At the DFT (LDA) level, InGaSeTe (No. 156) shows a shear modulus (Hill average) of 16.05 GPa, a Young's modulus (Hill average) of 40.80 GPa, an elastic constant C11 of 72.25 GPa, an elastic constant C12 of 21.68 GPa, an elastic constant C13 of 14.24 GPa and an elastic constant C33 of 38.03 GPa. In experiments on CdCO3 (R-3c) at ambient pressure, the highest zone-centre phonon is 1393 cm⁻¹ (powder, Raman at ambient conditions). At the DFT-r2SCAN level, calcite-type CdCO<sub>3</sub> (at 4.5 GPa) (remark: without LO-TO splitting) shows a highest zone-center phonon of 1431 cm⁻¹. According to DFT-PBEsol, MgCu<sub>2</sub>GeSe<sub>3</sub>Te (No. 8) (on the lattice of MgCu2SiSe3Te) has a lowest optical phonon at the zone centre (negative if imaginary) of 40.77 cm⁻¹. At the DFT-PBEsol level, LuZrTi<sub>2</sub>P<sub>2</sub> (No. 107) shows a calculated band gap of 0.00 eV. At the DFT-r2SCAN level, Cu2NiGeS4 (I-4) (remark: without LO-TO splitting) shows a highest zone-center phonon of 347 cm⁻¹. According to PET-MAD-S 1.6 (machine-learned potential), Mg2ZnO3 (I4/mmm) has a volume of 9.4 Å³ per atom. Experiment gives unstrained SiC (cubic, F-43m) a smallest direct gap of 6.0 eV (300 K). At the vdW-DF-cx level, 8H-SiC (+1.5% uniaxial strain along [0001]) shows a calculated smallest direct gap of 2.815 eV. According to PET-OMAD-S (machine-learned potential), MgAg<sub>2</sub>Cu (No. 139) (-1.2% biaxial strain in the (110) plane) has a lowest optical phonon at the zone centre (negative if imaginary) of 97.12 cm⁻¹. According to GFN1-xTB (tight binding), TiSi<sub>3</sub>C<sub>4</sub> (No. 156) (+2.4% uniaxial strain along [1-100], other dimensions held) has an energy relative to the unstrained cell of 7.030 meV/atom and a uniaxial stress, positive in tension of 8.173 GPa. At the WC level, PbB<sub>2</sub>Se<sub>2</sub>S<sub>2</sub> (No. 5) shows a volume of 20.1 Å³ per atom. According to DFT-PBEsol, Mg4ZnSe5 (R3m) (+3% uniaxial strain along [1-100], other dimensions held) has an energy relative to the unstrained cell of 5.369 meV/atom and a uniaxial stress, positive in tension of 2.231 GPa. According to HSE12s, A15 Ti<sub>3</sub>Ir (+3.6% biaxial strain in the (001) plane) (remark: without LO-TO splitting) has a highest zone-center phonon of 373 cm⁻¹.